Computed values

formula	symmetry	case	method	remark	result	measured
V-Au compound VAu	P4/nmm	under an applied pressure of 8 GPa	PBEsol	-	volume 14.5 A^3/atom	-
Na2GeMoN4	I-4	-	BLYP	-	CBM effective mass 0.69 mₑ	-
InGa5Sb6	R3	-	evGW@r²SCAN	-	calculated minimum direct energy gap 0.630 eV	-
zirconium sulfide ZrS3	P21/m	[010] axis strained uniaxially by +3%	r²SCAN+D3(BJ)	-	lowest optical-branch frequency at the BZ center (negative for an imaginary mode) 82.28 cm-1	-
cesium sodium sulfide CsNaS	P4/nmm	-	PBEsol	-	volume 29.4 A^3/atom	volume 30.43 Å³/atom (diffraction)
PbSb2SnO6	R3	-	r2SCAN	-	volume 18.9 A^3/atom	-
hafnium zirconium sulfide HfZrS4	P-3m1	-	r²SCAN+D3(BJ)	-	cell length a 3.645 angstrom; cell length c 11.70 angstrom; calculated density 4.909 g/cm3; mean nearest-neighbour (NN) spacing 2.548 angstrom; minimum distance from S to its nearest neighbors 2.540 angstrom; longest S–neighbour distance in the first coordination sphere 2.557 angstrom	-
In2Sc5TiAg4	I4/mmm	-	PBEsol	doubtful: the cell and its end members may not have kept one structure	mixing enthalpy with respect to P4/mmm InSc3Ag2 and P4/mmm InTi3Ag2 26.66 meV/atom	-
Cs4Au2PAs	Amm2	-	r2SCAN	doubtful	static dielectric constant ε0 13.8	-
calcium magnesium silicide CaMgSi	P4/nmm	-	PBEsol	-	lowest optical-branch frequency at the BZ center (negative for an imaginary mode) 138.4 cm-1	-
Cd6PbTe7	R3m	-	PBEsol	-	E_form -0.33 eV/atom	-
LaIn2BiTe4	P2/m	+1.2% biaxial strain in the (001) plane	HISS	-	strain-induced change in total energy 1.678 meV/atom; mean in-plane normal stress in the tension-positive convention 0.617 GPa	-